Relaxed structures from a DFT study of Co on Nb's site in LiNbO3 (R3c)

They can include metastable forms and reference structures, such as a clean host or a free molecule. Learned potentials proposed many of the starting structures, and made any amorphous part.

A periodic cell (CoLi38Nb37O114, charge -2), relaxed in r2SCAN:
190
Lattice="7.7065 10.3818 4.6279 12.8441 -1.4831 -4.6279 -5.1376 11.8649 -4.6279" pbc="T T T"
Li 7.707 10.384 -9.125
O 8.31 8.97 -7.559
O 6.184 10.57 -7.559
O 8.631 11.61 -7.559
Li 5.237 8.934 -6.899
Li 10.2 8.963 -6.897
Li 7.69 13.247 -6.897
Co 7.708 10.383 -6.378
Nb 10.279 5.929 -6.238
Nb 2.565 10.384 -6.239
Nb 10.28 14.836 -6.239
O 12.164 3.02 -5.372
O 9.283 4.556 -5.374
O 6.807 5.755 -5.381
O 11.959 5.756 -5.374
O 4.466 7.47 -5.375
O 1.574 9.017 -5.374
O 11.851 9.033 -5.376
O -0.897 10.206 -5.373
O 1.873 11.933 -5.375
O 12.167 11.917 -5.381
O 4.15 13.478 -5.38
O 6.806 14.649 -5.376
O 11.967 14.662 -5.375
O 9.591 16.379 -5.374
O 11.856 17.924 -5.372
O 9.597 7.437 -5.336
O 6.706 9.115 -5.34
O 4.211 10.223 -5.335
O 9.305 10.151 -5.339
O 7.109 11.884 -5.34
O 9.315 13.492 -5.336
Li 7.706 7.477 -4.694
Li 5.191 11.84 -4.697
Li 10.226 11.836 -4.694
Li 10.281 2.962 -4.615
Li 2.606 7.441 -4.612
Li 12.806 7.438 -4.612
Li -0.006 11.865 -4.616
Li 7.71 16.273 -4.612
Li 12.848 16.324 -4.616
Nb 12.893 4.46 -3.95
Nb -0.015 8.854 -3.95
Nb 5.292 8.92 -4.018
Nb 10.182 9.024 -4.018
Nb 7.647 13.207 -4.018
Nb 10.243 17.835 -3.951
Nb 10.303 -0.028 -3.879
Nb 7.701 4.465 -3.935
Nb -2.607 13.339 -3.878
Nb 2.585 13.347 -3.935
Nb 12.835 13.337 -3.935
Nb 15.425 17.837 -3.878
O 10.962 1.552 -3.059
O 8.697 3.094 -3.065
O 13.851 3.08 -3.059
O 6.031 4.273 -3.055
O 11.194 4.275 -3.064
O 13.535 6 -3.056
O 0.998 7.528 -3.057
O 6.158 7.513 -3.053
O 11.29 7.589 -3.061
O -1.69 8.717 -3.059
O 3.496 8.678 -3.061
O 0.675 10.418 -3.064
O 10.969 10.477 -3.053
O -1.568 11.979 -3.06
O 13.838 11.987 -3.055
O 0.899 13.171 -3.065
O 5.996 13.161 -3.053
O 3.253 14.89 -3.055
O 8.336 14.884 -3.061
O 13.526 14.885 -3.064
O 11.254 16.457 -3.065
O 8.589 17.622 -3.057
O 13.728 17.618 -3.059
O 10.961 19.355 -3.059
O 8.597 -0.175 -3.045
O 5.825 1.544 -3.045
O 3.563 3.077 -3.044
O 3.267 5.961 -3.035
O 8.403 5.979 -3.038
O 8.6 8.716 -3.011
O 13.756 8.75 -3.035
O 5.818 10.444 -3.011
O 16.107 10.446 -3.044
O 3.545 11.984 -3.038
O 8.706 11.99 -3.012
O 11.173 13.188 -3.038
O 16.304 13.174 -3.044
O -1.881 14.891 -3.046
O 0.993 16.433 -3.045
O 6.098 16.44 -3.035
O 16.406 16.433 -3.046
O 3.452 17.627 -3.044
Li 10.296 5.975 -2.359
Li 2.596 10.346 -2.359
Li 10.232 14.83 -2.359
Li 7.712 1.492 -2.314
Li 0.028 5.936 -2.301
Li 5.154 5.936 -2.31
Li 15.399 5.956 -2.301
Li 7.708 10.383 -2.322
Li 12.837 10.396 -2.31
Li 0.005 14.826 -2.315
Li 5.133 14.819 -2.31
Li 15.406 14.833 -2.314
Li 7.697 19.258 -2.301
Nb 12.761 7.434 -1.658
Nb 2.627 7.481 -1.657
Nb 7.735 16.234 -1.657
Nb -0.006 2.958 -1.604
Nb 5.132 2.956 -1.601
Nb 10.282 2.992 -1.633
Nb 7.707 7.417 -1.613
Nb 17.995 7.414 -1.604
Nb 0.02 11.85 -1.634
Nb 5.14 11.867 -1.613
Nb 10.277 11.865 -1.613
Nb 15.427 11.865 -1.601
Nb 2.564 16.327 -1.601
Nb 12.822 16.308 -1.633
Nb 5.135 20.776 -1.604
O 1.586 6.087 -0.752
O 14.489 7.231 -0.752
O 7.047 17.833 -0.752
O 1.874 0.058 -0.708
O 4.144 1.606 -0.726
O 1.663 2.772 -0.704
O 6.817 2.799 -0.74
O 4.458 4.51 -0.729
O 9.583 4.514 -0.737
O 6.721 6.045 -0.728
O 11.837 6.05 -0.733
O 4.266 7.244 -0.72
O 9.381 7.244 -0.728
O 1.889 8.974 -0.733
O 7.021 8.953 -0.717
O 12.148 8.973 -0.72
O 17.322 8.955 -0.703
O 4.152 10.504 -0.728
O 9.289 10.504 -0.718
O 14.419 10.506 -0.729
O 19.567 10.493 -0.707
O 1.687 11.695 -0.737
O 6.813 11.694 -0.718
O 11.959 11.699 -0.728
O 17.091 11.686 -0.726
O 4.444 13.407 -0.727
O 9.591 13.403 -0.728
O 14.722 13.405 -0.74
O 1.584 14.948 -0.74
O 6.709 14.934 -0.72
O 11.854 14.942 -0.736
O 4.246 16.135 -0.729
O 9.396 16.127 -0.733
O 1.888 17.858 -0.726
O 4.138 19.424 -0.703
O 1.683 20.6 -0.708
Li 7.705 4.448 0.011
Li 2.576 4.466 -0.009
Li 5.142 8.908 0.008
Li 10.268 8.9 0.008
Li 15.398 8.898 -0.009
Li 7.712 13.344 0.008
Li 12.85 13.349 0.012
Li 2.568 13.354 0.011
Li 5.149 17.787 -0.009
Nb 5.143 5.938 0.705
Nb 10.27 5.934 0.703
Nb 2.572 10.388 0.703
Nb 7.707 10.383 0.707
Nb 12.838 10.385 0.705
Nb 5.14 14.826 0.705
Nb 10.278 14.827 0.704
O 3.469 5.774 1.576
O 5.838 7.476 1.594
O 10.946 7.48 1.586
O 3.574 9.031 1.586
O 8.692 9.017 1.59
O 13.819 9.018 1.576
O 6.032 10.215 1.59
O 11.159 10.219 1.594
O 8.399 11.919 1.591
O 6.125 13.456 1.594
O 8.603 14.64 1.586
O 5.834 16.359 1.576
Li 7.711 7.411 2.348
Li 5.131 11.867 2.348
Li 10.281 11.874 2.348

A periodic cell (CoLi38Nb37O114, atomic moments summing to 1.9 μB), relaxed in r2SCAN:
190
Lattice="7.7065 10.3818 4.6279 12.8441 -1.4831 -4.6279 -5.1376 11.8649 -4.6279" pbc="T T T"
Li 7.705 10.386 -9.144
O 8.318 8.992 -7.567
O 6.193 10.543 -7.565
O 8.6 11.609 -7.571
Li 5.198 8.937 -6.915
Li 10.22 8.923 -6.926
Li 7.707 13.277 -6.919
Co 7.71 10.395 -6.276
Nb 10.278 5.925 -6.238
Nb 2.558 10.386 -6.237
Nb 10.281 14.838 -6.238
O 12.161 3.025 -5.361
O 9.288 4.568 -5.361
O 6.825 5.758 -5.362
O 11.955 5.758 -5.361
O 4.506 7.499 -5.374
O 9.595 7.474 -5.364
O 1.573 9.016 -5.363
O 6.798 9.139 -5.384
O 11.8 9.057 -5.372
O -0.895 10.204 -5.36
O 4.229 10.215 -5.354
O 9.238 10.216 -5.395
O 7.089 11.804 -5.398
O 1.873 11.922 -5.362
O 12.155 11.934 -5.365
O 4.14 13.458 -5.365
O 9.289 13.471 -5.364
O 6.805 14.6 -5.372
O 11.952 14.662 -5.361
O 9.588 16.374 -5.361
O 11.85 17.919 -5.359
Li 7.721 7.462 -4.67
Li 5.161 11.836 -4.662
Li 10.244 11.865 -4.668
Li 10.274 2.959 -4.616
Li 2.594 7.423 -4.627
Li 12.827 7.437 -4.627
Li -0.01 11.871 -4.616
Li 7.699 16.291 -4.626
Li 12.852 16.321 -4.614
Nb 5.166 8.926 -3.95
Nb 7.714 13.314 -3.952
Nb 10.309 -0.034 -3.879
Nb 12.844 4.446 -3.918
Nb 7.704 4.452 -3.919
Nb -0.002 8.902 -3.919
Nb 10.237 8.899 -3.939
Nb -2.616 13.332 -3.879
Nb 2.569 13.349 -3.92
Nb 12.845 13.347 -3.92
Nb 10.279 17.799 -3.916
Nb 15.424 17.847 -3.879
O 3.255 5.993 -3.052
O 6.151 7.545 -3.079
O 3.497 8.727 -3.054
O 13.73 8.719 -3.053
O 10.938 10.452 -3.086
O 8.705 11.96 -3.062
O 6.026 13.146 -3.082
O 6.132 16.429 -3.051
O 8.606 -0.189 -3.04
O 5.812 1.538 -3.044
O 10.962 1.537 -3.047
O 3.558 3.088 -3.041
O 8.7 3.083 -3.046
O 13.828 3.082 -3.041
O 6.031 4.27 -3.047
O 11.168 4.27 -3.042
O 8.394 5.987 -3.04
O 13.517 5.995 -3.044
O 1.002 7.542 -3.047
O 11.242 7.556 -3.047
O -1.678 8.729 -3.043
O 8.581 8.723 -3.037
O 0.683 10.438 -3.04
O 16.096 10.437 -3.039
O 5.838 10.45 -3.047
O -1.581 11.98 -3.05
O 3.557 11.985 -3.043
O 13.836 11.99 -3.047
O 0.886 13.17 -3.047
O 11.168 13.174 -3.045
O 16.311 13.165 -3.042
O 8.38 14.85 -3.048
O -1.898 14.883 -3.04
O 3.248 14.888 -3.046
O 13.532 14.895 -3.045
O 0.992 16.443 -3.041
O 11.268 16.435 -3.04
O 16.408 16.45 -3.039
O 3.462 17.619 -3.038
O 8.599 17.605 -3.046
O 13.736 17.629 -3.044
O 10.965 19.334 -3.037
Li 7.702 1.478 -2.31
Li 0.007 5.934 -2.304
Li 5.143 5.94 -2.317
Li 10.275 5.934 -2.303
Li 15.409 5.937 -2.303
Li 2.574 10.378 -2.309
Li 7.707 10.382 -2.319
Li 12.834 10.383 -2.319
Li -0.004 14.836 -2.309
Li 5.139 14.822 -2.317
Li 10.271 14.829 -2.307
Li 15.42 14.833 -2.308
Li 7.704 19.273 -2.304
Nb -0.011 2.958 -1.599
Nb 5.126 2.957 -1.594
Nb 10.263 2.96 -1.614
Nb 2.574 7.419 -1.612
Nb 7.699 7.416 -1.611
Nb 12.841 7.418 -1.607
Nb 17.993 7.411 -1.599
Nb -0.003 11.877 -1.613
Nb 5.14 11.87 -1.615
Nb 10.274 11.86 -1.618
Nb 15.425 11.862 -1.593
Nb 2.564 16.329 -1.592
Nb 7.704 16.309 -1.609
Nb 12.856 16.308 -1.613
Nb 5.135 20.778 -1.6
O 1.872 0.059 -0.709
O 4.131 1.61 -0.715
O 1.651 2.772 -0.695
O 6.811 2.787 -0.731
O 4.452 4.51 -0.728
O 9.596 4.501 -0.726
O 1.583 6.058 -0.73
O 6.706 6.053 -0.736
O 11.849 6.055 -0.732
O 4.251 7.245 -0.733
O 9.375 7.233 -0.73
O 14.514 7.243 -0.727
O 17.322 8.945 -0.696
O 1.888 8.959 -0.735
O 7.019 8.956 -0.726
O 12.149 8.959 -0.736
O 4.145 10.51 -0.735
O 9.281 10.502 -0.731
O 14.416 10.502 -0.728
O 19.561 10.492 -0.708
O 1.665 11.686 -0.726
O 6.813 11.69 -0.728
O 11.95 11.681 -0.742
O 17.088 11.675 -0.712
O 4.458 13.411 -0.738
O 9.594 13.402 -0.738
O 14.731 13.407 -0.732
O 6.715 14.943 -0.734
O 1.574 14.954 -0.731
O 11.854 14.959 -0.728
O 4.246 16.137 -0.726
O 9.382 16.134 -0.734
O 7.02 17.847 -0.729
O 1.895 17.863 -0.712
O 4.141 19.432 -0.695
O 1.68 20.597 -0.707
Li 2.568 4.441 0.011
Li 7.704 4.449 0.012
Li 5.136 8.906 0.013
Li 10.268 8.896 0.012
Li 15.419 8.905 0.013
Li 7.711 13.345 0.013
Li 12.844 13.347 0.01
Li 2.569 13.35 0.011
Li 5.129 17.804 0.013
Nb 5.137 5.936 0.706
Nb 10.273 5.934 0.709
Nb 2.569 10.382 0.708
Nb 7.705 10.382 0.708
Nb 12.838 10.381 0.705
Nb 5.14 14.828 0.706
Nb 10.273 14.83 0.707
O 3.457 5.757 1.578
O 5.825 7.474 1.592
O 10.95 7.471 1.594
O 3.562 9.027 1.593
O 8.697 9.02 1.589
O 13.831 9.015 1.576
O 6.03 10.203 1.589
O 11.161 10.208 1.59
O 8.389 11.922 1.59
O 6.128 13.463 1.591
O 8.603 14.646 1.592
O 5.825 16.372 1.58
Li 7.711 7.415 2.344
Li 5.134 11.861 2.344
Li 10.272 11.871 2.343

A periodic cell (CoLi38Nb37O114, charge +2, atomic moments summing to 3.5 μB), relaxed in r2SCAN with forces of up to 0.11 eV/Å left:
190
Lattice="7.7065 10.3818 4.6279 12.8441 -1.4831 -4.6279 -5.1376 11.8649 -4.6279" pbc="T T T"
Li 7.703 10.384 -9.24
O 8.382 9.03 -7.604
O 6.186 10.468 -7.641
O 8.549 11.599 -7.61
Li 10.293 8.839 -7.002
Li 5.097 8.911 -6.993
Li 7.753 13.341 -6.956
Co 7.655 10.361 -6.445
Nb 10.28 5.92 -6.236
Nb 2.562 10.381 -6.242
Nb 10.28 14.847 -6.242
O 6.895 9.15 -5.501
O 7.064 11.71 -5.492
O 12.146 3.024 -5.355
O 9.288 4.573 -5.356
O 6.835 5.749 -5.355
O 4.534 7.524 -5.384
O 9.586 7.503 -5.394
O 11.749 9.077 -5.391
O -0.885 10.214 -5.356
O 4.293 10.189 -5.401
O 9.191 10.339 -5.409
O 1.89 11.909 -5.354
O 12.147 11.95 -5.359
O 9.249 13.469 -5.389
O 6.812 14.575 -5.373
O 11.942 14.663 -5.358
O 9.58 16.372 -5.351
O 11.856 17.91 -5.354
O 11.949 5.764 -5.348
O 1.592 9.018 -5.347
O 4.137 13.447 -5.349
Li 10.27 2.968 -4.626
Li 2.569 7.395 -4.635
Li 7.754 7.375 -4.61
Li 12.85 7.428 -4.636
Li 5.095 11.83 -4.578
Li -0.003 11.871 -4.627
Li 10.265 11.934 -4.631
Li 7.688 16.339 -4.637
Li 12.849 16.317 -4.625
Nb 10.287 -0.008 -3.917
Nb 7.7 4.438 -3.913
Nb 12.825 4.44 -3.907
Nb 10.281 8.84 -3.928
Nb 0.008 8.917 -3.909
Nb 5.067 8.912 -3.921
Nb -2.604 13.327 -3.904
Nb 2.563 13.356 -3.914
Nb 7.745 13.422 -3.923
Nb 12.848 13.352 -3.917
Nb 10.281 17.784 -3.912
Nb 15.417 17.83 -3.905
O 3.245 6.009 -3.061
O 8.395 5.982 -3.054
O 6.147 7.567 -3.119
O 8.561 8.734 -3.119
O 13.716 8.707 -3.063
O 10.917 10.439 -3.108
O 5.837 10.453 -3.108
O 3.551 11.983 -3.053
O 8.685 11.955 -3.14
O 6.045 13.142 -3.11
O 11.161 13.18 -3.061
O 6.148 16.43 -3.06
O 10.954 19.336 -3.05
O 8.617 -0.188 -3.04
O 5.8 1.536 -3.046
O 10.993 1.49 -3.009
O 3.551 3.089 -3.038
O 8.715 3.063 -3.044
O 13.826 3.083 -3.044
O 11.155 4.249 -3.028
O 6.036 4.264 -3.036
O 13.511 5.984 -3.034
O 0.998 7.547 -3.037
O 11.236 7.522 -3.033
O -1.669 8.718 -3.047
O 3.456 8.759 -3.026
O 16.094 10.432 -3.036
O 0.672 10.454 -3.024
O -1.618 11.973 -3.033
O 13.835 11.998 -3.036
O 0.866 13.167 -3.045
O 16.314 13.159 -3.044
O -1.92 14.869 -3.034
O 3.24 14.887 -3.035
O 8.425 14.88 -3.018
O 13.533 14.913 -3.045
O 11.285 16.442 -3.028
O 0.994 16.453 -3.045
O 16.407 16.466 -3.04
O 3.464 17.626 -3.036
O 8.603 17.611 -3.034
O 13.757 17.663 -3.025
Li 7.698 10.385 -2.354
Li 7.69 1.471 -2.309
Li -0.009 5.931 -2.305
Li 5.136 5.94 -2.329
Li 10.264 5.909 -2.282
Li 15.413 5.931 -2.306
Li 2.549 10.407 -2.272
Li 12.831 10.377 -2.33
Li -0.01 14.849 -2.314
Li 5.142 14.828 -2.325
Li 10.307 14.837 -2.274
Li 15.427 14.83 -2.311
Li 7.707 19.288 -2.306
Nb 10.243 2.95 -1.605
Nb -0.02 2.962 -1.606
Nb 5.117 2.955 -1.595
Nb 2.545 7.387 -1.587
Nb 7.697 7.426 -1.629
Nb 12.867 7.413 -1.595
Nb 17.996 7.399 -1.607
Nb -0.005 11.904 -1.611
Nb 5.146 11.867 -1.625
Nb 10.268 11.854 -1.636
Nb 15.421 11.856 -1.6
Nb 2.569 16.334 -1.595
Nb 7.69 16.349 -1.584
Nb 12.872 16.3 -1.608
Nb 5.145 20.782 -1.607
O 6.694 6.068 -0.759
O 7.017 8.962 -0.754
O 9.271 10.501 -0.761
O 6.818 11.689 -0.754
O 11.938 11.669 -0.758
O 4.47 13.414 -0.756
O 1.872 0.068 -0.73
O 4.119 1.606 -0.698
O 1.637 2.768 -0.687
O 6.803 2.775 -0.729
O 4.444 4.5 -0.724
O 9.598 4.484 -0.716
O 1.569 6.033 -0.717
O 11.842 6.059 -0.734
O 4.239 7.243 -0.74
O 9.367 7.231 -0.743
O 14.529 7.242 -0.72
O 17.329 8.933 -0.692
O 1.885 8.953 -0.73
O 12.156 8.953 -0.736
O 4.138 10.519 -0.74
O 14.425 10.5 -0.726
O 19.551 10.489 -0.729
O 1.643 11.686 -0.717
O 17.097 11.67 -0.698
O 9.601 13.402 -0.749
O 14.739 13.401 -0.726
O 1.57 14.967 -0.726
O 6.716 14.955 -0.737
O 11.862 14.976 -0.719
O 4.242 16.148 -0.725
O 9.377 16.137 -0.729
O 1.9 17.877 -0.697
O 7.009 17.873 -0.717
O 4.15 19.444 -0.688
O 1.692 20.59 -0.728
Li 2.555 4.427 0.02
Li 7.693 4.456 0.008
Li 5.136 8.908 0.001
Li 10.264 8.9 -0.002
Li 15.428 8.895 0.015
Li 7.71 13.344 0.001
Li 12.838 13.339 0.01
Li 2.575 13.352 0.007
Li 5.128 17.817 0.023
Nb 5.133 5.936 0.696
Nb 10.278 5.941 0.713
Nb 2.569 10.37 0.713
Nb 7.705 10.382 0.697
Nb 12.839 10.376 0.697
Nb 5.139 14.83 0.699
Nb 10.26 14.831 0.712
O 3.453 5.745 1.585
O 5.819 7.472 1.582
O 10.956 7.474 1.595
O 3.559 9.02 1.595
O 8.706 9.026 1.576
O 13.847 9.025 1.595
O 6.029 10.195 1.577
O 11.166 10.206 1.582
O 8.381 11.926 1.578
O 6.126 13.468 1.582
O 8.596 14.652 1.594
O 5.812 16.378 1.591
Li 7.713 7.429 2.32
Li 5.142 11.852 2.315
Li 10.259 11.865 2.322

A periodic cell (CoLi38Nb37O114, charge +4), relaxed in r2SCAN with forces of up to 0.17 eV/Å left:
190
Lattice="7.7065 10.3818 4.6279 12.8441 -1.4831 -4.6279 -5.1376 11.8649 -4.6279" pbc="T T T"
O 8.587 9.025 -7.881
O 6.199 10.508 -7.703
O 8.509 11.64 -7.676
Li 10.365 8.853 -7.018
Li 7.731 13.379 -7.023
Li 5.02 9.085 -6.937
Co 7.714 10.164 -6.88
Nb 10.279 5.934 -6.224
Nb 2.54 10.408 -6.226
Nb 10.221 14.839 -6.239
O 6.83 8.596 -6.125
O 9.593 7.532 -5.403
O 11.701 9.118 -5.38
O 4.289 10.201 -5.4
O 9.034 10.35 -5.443
O 9.188 13.425 -5.39
O 6.801 14.516 -5.36
O 11.902 14.627 -5.361
O 11.841 17.916 -5.357
O 12.124 3.041 -5.337
O 9.278 4.598 -5.342
O 6.816 5.734 -5.331
O 11.946 5.779 -5.331
O 4.435 7.498 -5.338
O 1.585 9.041 -5.333
O -0.896 10.235 -5.342
O 1.866 11.936 -5.331
O 12.151 11.971 -5.311
O 4.108 13.462 -5.333
O 9.577 16.354 -5.311
O 7.715 10.735 -5.185
Li 12.72 16.251 -4.76
Li 7.732 7.385 -4.669
Li 10.252 3.021 -4.627
Li 2.523 7.392 -4.613
Li 12.856 7.429 -4.619
Li -0.029 11.894 -4.592
Li 10.285 11.942 -4.575
Li 7.682 16.373 -4.618
Li 4.938 11.855 -4.488
Nb 15.556 17.696 -4.143
Nb 10.229 0.081 -3.989
Nb 7.694 4.455 -3.89
Nb 12.807 4.464 -3.896
Nb 10.272 8.828 -3.893
Nb 0.02 8.933 -3.888
Nb 4.994 8.897 -3.902
Nb -2.61 13.347 -3.915
Nb 2.516 13.372 -3.91
Nb 12.835 13.413 -3.895
Nb 7.781 13.474 -3.863
Nb 10.283 17.829 -3.91
O 6.133 7.59 -3.131
O 8.549 8.733 -3.108
O 5.775 10.453 -3.109
O 10.883 10.459 -3.107
O 8.7 12.01 -3.061
O 6.053 13.11 -3.142
O 13.531 15.011 -3.062
O 8.616 -0.172 -3.03
O 10.981 1.497 -2.998
O 5.796 1.551 -3.04
O 3.544 3.106 -3.025
O 8.712 3.073 -3.033
O 13.816 3.099 -3.033
O 6.025 4.273 -3.017
O 11.153 4.259 -3.003
O 3.231 6.015 -3.031
O 8.392 5.99 -3.036
O 13.504 5.998 -3.02
O 11.227 7.52 -3.004
O 0.99 7.55 -3.023
O -1.666 8.707 -3.048
O 13.696 8.72 -3.049
O 3.411 8.771 -2.99
O 0.656 10.473 -3.001
O 16.079 10.452 -3.036
O -1.61 12.011 -3.03
O 3.517 12.015 -3.034
O 13.824 12.034 -3.017
O 0.847 13.206 -3.017
O 11.173 13.224 -3.021
O 16.302 13.177 -3.037
O -1.95 14.882 -3.032
O 3.234 14.914 -3.016
O 8.457 14.931 -2.99
O 6.158 16.444 -3.045
O 16.406 16.438 -3.042
O 0.981 16.47 -3.033
O 11.397 16.532 -3.044
O 8.624 17.62 -3.016
O 3.453 17.651 -3.015
O 10.935 19.378 -3.042
O 14.093 18.094 -2.589
Li 7.667 10.395 -2.402
Li 12.794 10.396 -2.362
Li 7.683 1.503 -2.292
Li -0.032 5.95 -2.295
Li 10.253 5.91 -2.25
Li 15.408 5.937 -2.311
Li 5.128 5.96 -2.316
Li 5.164 14.813 -2.337
Li -0.056 14.879 -2.297
Li 15.416 14.852 -2.277
Li 7.714 19.287 -2.303
Li 2.52 10.434 -2.238
Li 10.312 14.871 -2.232
Nb 10.235 2.949 -1.589
Nb -0.033 2.996 -1.606
Nb 5.101 2.979 -1.585
Nb 2.522 7.393 -1.557
Nb 7.684 7.44 -1.628
Nb 12.862 7.423 -1.58
Nb 17.967 7.42 -1.609
Nb -0.028 11.93 -1.583
Nb 5.136 11.863 -1.616
Nb 10.256 11.866 -1.602
Nb 15.384 11.892 -1.628
Nb 2.58 16.285 -1.635
Nb 7.695 16.37 -1.564
Nb 12.831 16.298 -1.543
O 1.87 0.075 -0.756
O 6.673 6.089 -0.754
O 19.522 10.511 -0.77
O 11.949 11.679 -0.753
O 4.473 13.437 -0.768
O 4.106 1.615 -0.707
O 1.628 2.788 -0.707
O 6.789 2.798 -0.715
O 4.423 4.511 -0.706
O 9.602 4.486 -0.688
O 1.549 6.036 -0.697
O 11.839 6.072 -0.716
O 9.35 7.229 -0.727
O 14.531 7.245 -0.708
O 4.217 7.252 -0.719
O 17.298 8.949 -0.701
O 1.861 8.964 -0.71
O 7.011 8.975 -0.746
O 12.15 8.96 -0.722
O 4.123 10.533 -0.724
O 9.283 10.507 -0.727
O 14.43 10.508 -0.716
O 1.626 11.695 -0.7
O 6.808 11.697 -0.749
O 17.09 11.711 -0.705
O 9.603 13.416 -0.713
O 14.73 13.407 -0.716
O 1.569 14.993 -0.705
O 6.711 14.98 -0.732
O 11.862 14.969 -0.687
O 9.389 16.142 -0.717
O 4.224 16.182 -0.714
O 1.803 17.873 -0.666
O 7.032 17.904 -0.715
O 4.194 19.408 -0.709
O 1.648 20.581 -0.689
Li 2.536 4.436 0.027
Li 7.674 4.488 -0.022
Li 5.128 8.913 0
Li 10.259 8.896 -0.04
Li 15.427 8.899 0.019
Li 12.826 13.342 0.044
Li 2.572 13.354 0
Li 7.694 13.354 0.006
Li 5.226 17.786 0.043
Nb 5.106 5.946 0.705
Nb 10.272 5.945 0.724
Nb 2.55 10.387 0.725
Nb 7.695 10.4 0.696
Nb 12.882 10.406 0.67
Nb 5.129 14.841 0.701
Nb 10.235 14.846 0.746
O 3.441 5.746 1.62
O 5.797 7.486 1.584
O 10.959 7.484 1.596
O 3.54 9.033 1.603
O 8.695 9.04 1.588
O 13.837 9.045 1.607
O 6.028 10.199 1.591
O 11.168 10.231 1.58
O 8.366 11.945 1.577
O 6.115 13.486 1.574
O 8.566 14.684 1.607
O 5.807 16.39 1.593
Li 7.686 7.459 2.11
Li 5.142 11.866 2.271
Li 10.243 11.913 2.306
Nb 10.357 9.003 2.941
Li 7.688 10.417 4.38
